zirconium germanate (ZrGeO₄) (Cmmm) by r²SCAN -> volume 11.1 Å³/atom; vs measured: ZrGeO4 (I41/a): volume 10.41 Å³/atom (diffraction)
ScInB₂As₄ (I4̄2m) by BEEF-vdW -> volume 20.1 Å³/atom
SrCdO2 (R-3m) by GGA-PBEsol -> volume 14.6 Å³/atom
cesium thallium fluoride Cs₄TlF₅ (I4) by r²SCAN -> volume 26.0 Å³/atom
SnCu₄GeS₆ (Cm) by r²SCAN -> volume 19.1 Å³/atom
titanium oxide TiO₃ (R3̄m) by PET-OMat-S (machine-learned potential) (remark: doubtful: it relaxed to a cell whose proportions differ from the given one's by over 8%) -> volume 14.6 Å³/atom
SnHfSe₂Te₂ (P3̄m1), under uniaxial strain of -3.6% in the [0001] direction by rev-vdW-DF2 -> volume 28.2 Å³/atom
tantalum zirconium telluride TaZr₂Te₆ (P3̄m1) by rVV10 -> volume 30.1 Å³/atom
ZrPtPb (F-43m) by r²SCAN -> volume 22.5 Å³/atom
CdBeGe₂P₄ (I4̄) by r²SCAN -> volume 19.9 Å³/atom
intermetallic HfPdAgSn (F4̄3m) by r²SCAN -> volume 18.4 Å³/atom
niobium vanadium molybdenum oxide NbVMoO₈ (Cm) by r²SCAN -> volume 13.5 Å³/atom
Sc3SbBi2 (P-3m1) by r2SCAN+SOC -> volume 26.5 Å³/atom
YCu2Pb (Fm-3m) by LDA -> volume 17.8 Å³/atom
barium platinum germanide BaPtGe₃ (I4mm) by OFR2 -> volume 21.2 Å³/atom; vs measured: volume 21.31 Å³/atom (293 K, diffraction)
intermetallic Pt₂Cu₅Ni (I4/mmm), (100) in-plane biaxial strain of -1% by HSE -> volume 12.5 Å³/atom